Q: What does DFT-HSE06 give for ZnSeO4·H2O (C2/c)?
A: The theoretical least direct gap is 5.10 eV and the theoretical band gap with spin-orbit coupling is 5.10 eV.

Q: What does DFT-HSE06 give for Cs3UCl7 (Cm)?
A: The theoretical least direct gap is 3.23 eV.

Q: What does GW (G₀W₀@r2SCAN) give for MgSSeZn (R3m, rhombohedral)?
A: The theoretical least direct gap is 3.61 eV, the quasiparticle weight at valence top is 0.79, the quasiparticle weight at conduction bottom is 0.81, the theoretical band gap with spin-orbit coupling is 3.50 eV and the theoretical least direct gap with spin-orbit coupling is 3.50 eV.

Q: What does DFT-HSE06 give for Na<sub>3</sub>PaSe<sub>6</sub>Sr<sub>2</sub> (C2/m, monoclinic)?
A: The theoretical least direct gap is 2.86 eV, the theoretical band gap with spin-orbit coupling is 2.75 eV and the theoretical least direct gap with spin-orbit coupling is 2.75 eV.

Task: estimate the DFT-HSE06 result for I<sub>7</sub>Ta<sub>3</sub> (Cmce, orthorhombic).
Answer: theoretical least direct gap 1.30 eV, theoretical band gap with spin-orbit coupling 1.24 eV and theoretical least direct gap with spin-orbit coupling 1.28 eV

Task: estimate the DFT-HSE06 result for S<sub>2</sub>ScTl (P6<sub>3</sub>/mmc, hexagonal).
Answer: theoretical least direct gap 2.68 eV, theoretical band gap with spin-orbit coupling 1.27 eV and theoretical least direct gap with spin-orbit coupling 2.66 eV
In experiments on S2ScTl (P63/mmc), the band gap is 1.51 eV (optical).

Task: estimate the DFT-HSE06 result for F<sub>6</sub>MoZn (R-3, rhombohedral).
Answer: theoretical least direct gap 2.34 eV

Task: estimate the DFT-HSE06 result for Rb2MgMnCl6 (R-3m).
Answer: theoretical least direct gap 5.30 eV

Q: What does DFT-HSE06 give for BiRuS (P2<sub>1</sub>/c, monoclinic)?
A: The theoretical least direct gap is 1.04 eV, the theoretical band gap with spin-orbit coupling is 0.84 eV and the theoretical least direct gap with spin-orbit coupling is 0.84 eV.

Q: What does DFT-HSE06 give for H<sub>2</sub>Rb<sub>2</sub>SeTe (Pm, monoclinic)?
A: The theoretical least direct gap is 3.49 eV, the theoretical band gap with spin-orbit coupling is 3.26 eV and the theoretical least direct gap with spin-orbit coupling is 3.26 eV.

Task: estimate the DFT-HSE06 result for K<sub>2</sub>Ni(H<sub>2</sub>P<sub>2</sub>O<sub>7</sub>)<sub>2</sub>·2H<sub>2</sub>O (P-1, triclinic).
Answer: theoretical least direct gap 6.29 eV

Q: What does DFT-HSE06 give for K3TlNp2S6 (C2/m)?
A: The theoretical least direct gap is 1.53 eV.

Q: What does DFT-HSE06 give for Ni<sub>3</sub>O<sub>6</sub>Te (R3, rhombohedral)?
A: The theoretical least direct gap is 3.45 eV and the theoretical band gap with spin-orbit coupling is 3.36 eV.
In the lab, it shows an optical gap of 2.6 eV (roughly, the onset of strong interband transitions, at 4.2 and 300 K, from optical transmittance, on a single crystal) and a band gap of 2.6 eV (single crystal, optical transmittance).

Q: What does DFT-HSE06 give for O<sub>4</sub>STe (Cc, monoclinic)?
A: The theoretical least direct gap is 4.55 eV, the theoretical band gap with spin-orbit coupling is 4.03 eV and the theoretical least direct gap with spin-orbit coupling is 4.39 eV.

Task: estimate the DFT-HSE06 result for CuInSnSe4 (I-4).
Answer: theoretical least direct gap 1.26 eV, theoretical band gap with spin-orbit coupling 1.16 eV and theoretical least direct gap with spin-orbit coupling 1.16 eV
Measurements on CuInSnSe4 (tetragonal) find a band gap of 0.71 eV.

Q: What does DFT-HSE06 give for Bi<sub>2</sub>GeS<sub>4</sub> (Pnma, orthorhombic)?
A: The theoretical least direct gap is 1.45 eV, the theoretical band gap with spin-orbit coupling is 0.97 eV and the theoretical least direct gap with spin-orbit coupling is 1.06 eV.

Q: What does DFT-HSE06 give for MnN<sub>2</sub>Sr (Cmce, orthorhombic)?
A: The theoretical least direct gap is 1.18 eV.

Q: What does DFT-HSE06 give for CaHfK<sub>2</sub>Se<sub>4</sub> (P2/m, monoclinic)?
A: The theoretical least direct gap is 1.70 eV, the theoretical band gap with spin-orbit coupling is 1.63 eV and the theoretical least direct gap with spin-orbit coupling is 1.63 eV.

Q: What does DFT-HSE06 give for HfLiPuS<sub>4</sub> (Imma, orthorhombic)?
A: The theoretical least direct gap is 1.41 eV.

Q: What does DFT-HSE06 give for Ca<sub>4</sub>FeO<sub>5</sub> (C2/m, monoclinic)?
A: The theoretical least direct gap is 3.45 eV.

Q: What does DFT-HSE06 give for BiGeO<sub>6</sub>Sb (P-31c, trigonal)?
A: The theoretical least direct gap is 4.17 eV, the theoretical band gap with spin-orbit coupling is 3.18 eV and the theoretical least direct gap with spin-orbit coupling is 3.50 eV.

Task: estimate the DFT-HSE06 result for C<sub>28</sub>H<sub>26</sub>CuN<sub>4</sub>O<sub>6</sub> (P-1, triclinic).
Answer: theoretical least direct gap 4.15 eV

Task: estimate the DFT-HSE06 result for Ba<sub>2</sub>OSe (Pmn2<sub>1</sub>, orthorhombic).
Answer: theoretical least direct gap 2.90 eV and theoretical band gap with spin-orbit coupling 2.87 eV

Task: estimate the DFT-HSE06 result for Rb2YbCdAs2 (P-4m2).
Answer: theoretical least direct gap 1.00 eV, theoretical band gap with spin-orbit coupling 0.55 eV and theoretical least direct gap with spin-orbit coupling 0.60 eV

Q: What does DFT-HSE06 give for CuSrTe<sub>3</sub>Y (Cmcm, orthorhombic)?
A: The theoretical least direct gap is 1.52 eV, the theoretical band gap with spin-orbit coupling is 0.97 eV and the theoretical least direct gap with spin-orbit coupling is 1.32 eV.

Q: What does r2SCAN+U give for MgNi3(P2O7)2 (P21/c)?
A: The theoretical least direct gap is 4.07 eV.

Task: estimate the DFT-HSE06 result for Ba2CaGaTe5 (Cmc21).
Answer: theoretical least direct gap 0.68 eV

Task: estimate the r2SCAN+U result for CuLa<sub>2</sub>O<sub>12</sub>Sr<sub>2</sub>Ti<sub>3</sub> (P4/mmm, tetragonal).
Answer: theoretical least direct gap 1.39 eV

Q: What does r2SCAN+rVV10 give for AuNdSrTe<sub>3</sub> (Cmcm, orthorhombic) (remark: 4f levels left out)?
A: The theoretical least direct gap is 1.00 eV, the theoretical band gap with spin-orbit coupling is 0.65 eV and the theoretical least direct gap with spin-orbit coupling is 0.79 eV.

Q: What does DFT-HSE06 give for LiMoO<sub>4</sub>Si (Cmcm, orthorhombic)?
A: The theoretical least direct gap is 3.37 eV.

Task: estimate the DFT-HSE06 result for CsKGa2H8 (R-3).
Answer: theoretical least direct gap 6.21 eV and theoretical band gap with spin-orbit coupling 5.95 eV

Q: What does DFT-HSE06 give for RbCaSb (P4/nmm)?
A: The theoretical least direct gap is 2.39 eV, the theoretical band gap with spin-orbit coupling is 2.18 eV and the theoretical least direct gap with spin-orbit coupling is 2.23 eV.